Calculated properties

HSE06 gives P substituting for O (site 2 of 2) in Sr5CaO6 [C2/m] (1 in 24) (remark: doubtful: two programs disagree under PBEsol) a largest on-site spin moment of 0.584 μB.
HSE06 predicts that F-site O (OF) in rhombohedral RhNiF6 [R-3, rhombohedral] (16.7% O substitution) has a largest on-site spin moment of 1.781 μB.
HSE06 predicts that Ir-site Ni (NiIr) in tetragonal Co3Ir2 [I4/mmm, tetragonal] (site fraction 1/10) has a largest on-site spin moment of 2.258 μB.
LDA+U predicts that tetragonal VFeO4 [I-4m2, tetragonal] has a largest on-site spin moment of 4.127 μB. When VFeO4 (P-1) is measured, the ordered moment is 4.51 μB (for Fe, the largest of three sites, along the ellipse's major axis, at 2 K, by neutron diffraction).
HSE12 gives VSnS4 [P21/c] a largest on-site spin moment of 1.730 μB.
HSE06 gives a neutral vacant H site (VH) in monoclinic H4CoO2Br2 [C2/m, monoclinic] (27 atoms per supercell) (remark: doubtful: the result may have an error that comes from the set-up or the analysis) a largest on-site spin moment of 2.897 μB.
TM predicts that monoclinic TiFe2O5 [C2/c, monoclinic] has a largest on-site spin moment of 3.771 μB.
r²SCAN+rVV10 gives rhombohedral TiTl2LiCl6(10-10) [R-3, rhombohedral] (6.0-Å-thick slab) a largest on-site spin moment of 0.866 μB.
AM05+U predicts that Ni2SiO4 spinel has a largest on-site spin moment of 1.770 μB. In experiments on Ni2SiO4 (Pnma), the ordered moment is 2.08 μB (for Ni, the larger of two sites' moments, at 2 K, by neutron diffraction, on a powder).
TASK predicts that triclinic Fe4Cs4TeI15 [P1, triclinic] (remark: not the ground state) has a largest on-site spin moment of 3.854 μB.
HSE06 predicts that trigonal CrCdTlCl6 [P312, trigonal] has a largest on-site spin moment of 2.887 μB.
r2SCAN predicts that Co-site Ni (NiCo) (11-fold site) in hexagonal Co5MnGe3 [P63/mcm, hexagonal] (site fraction 1/20) (remark: not the ground state) has a largest on-site spin moment of 3.507 μB.
r2SCAN gives Nb-site Mo (MoNb) in rhombohedral NbSc2LiO6 [R3, rhombohedral] (site fraction 1/4) (remark: doubtful: differences from other cells or methods may come from unequal k-meshes, smearings or other settings) a largest on-site spin moment of 0.526 μB.
r2SCAN predicts that vanadium-site W (W_V) in triclinic V2Bi4O11 [P-1, triclinic] (site fraction 1/4) (remark: doubtful: differences from other cells or methods may come from unequal k-meshes, smearings or other settings) has a largest on-site spin moment of 0.686 μB.
r2SCAN predicts that Sn-site Mo (MoSn) in orthorhombic SnSrO3 [Imma, orthorhombic] (site fraction 1/8) (remark: doubtful: two programs disagree under PBEsol) has a largest on-site spin moment of 1.230 μB.
HSE06 gives a (11-20) surface slab of VCrRbCl6 (approx. thickness 9 Å, F instead of the outermost Cl) a largest on-site spin moment of 3.091 μB.